Computed values

1. monoclinic Ca<sub>3</sub>Pd<sub>4</sub>Sn<sub>2</sub> (C2/m), (010) slab, slab thickness = 4.5 Å: DFT-HSE06 computed band gap 0.00 eV
2. monoclinic BeTlCl<sub>3</sub> (C2/m), (110) slab, slab thickness = 13.5 Å: TASK ionization potential 7.43 eV
3. orthorhombic VNbO<sub>4</sub> (Pmma), neutral vanadium self-interstitial, 24-atom cell, μ<sub>i</sub> = μ<sub>i</sub>(pure element): mBEEF (remark: doubtful: it includes the strain energy of another functional's geometry) formation energy 2.00 eV
4. Mn3Ga2Al2 (C2/m), (100) surface, 8.1 Å film: N12 (remark: doubtful: it includes the strain energy of another functional's geometry) surface energy 1.96 J/m²
5. triclinic H<sub>8</sub>CdC<sub>4</sub>N<sub>6</sub>S<sub>4</sub> (P-1): DFT (LDA) computed widest gap near the Fermi level 3.303 eV, computed gap between filled and empty levels 3.303 eV
6. cubic samarium dihydride (Fm-3m), (111) slab, slab thickness = 9.4 Å: DFT-PBEsol density of states within about 0.2 eV of the Fermi level 2.865 states/eV per atom, spin polarisation near the Fermi level 95.93 %, largest spin moment on one atom 5.363 μB
7. Bi<sub>5</sub>SbS<sub>3</sub>Te<sub>6</sub>, sheet: DFT-r2SCAN computed widest gap near the Fermi level 1.056 eV, computed gap between filled and empty levels 1.056 eV
8. orthorhombic lanthanum fluoride sulfide (Pnma), oxygen-for-fluorine substitution, 1/8 substitution: TASK net spin moment of the cell 0.996 μB, largest spin moment on one atom 0.361 μB
9. La6NbO12 (R-3): DFT-r2SCAN formation energy -3.49 eV per atom
10. triclinic Ta<sub>2</sub>AgF<sub>12</sub> (P-1): rev-vdW-DF2 volume 14.7 Å³ per atom [experiment: volume = 14.84 Å³/atom (diffraction)]
11. Ti2Sn3SSe9 (P1), neutral S-on-Se antisite (site 8 of 9), 30-atom cell: DFT (LDA) density of states within about 0.4 eV of the Fermi level 0.395 states/eV per atom
12. tetragonal La<sub>2</sub>Ni<sub>3</sub>P<sub>4</sub> (P-4m2), neutral lanthanum monovacancy, 36-atom supercell: r2SCAN+rVV10 density of states within about 0.4 eV of the Fermi level 0.468 states/eV per atom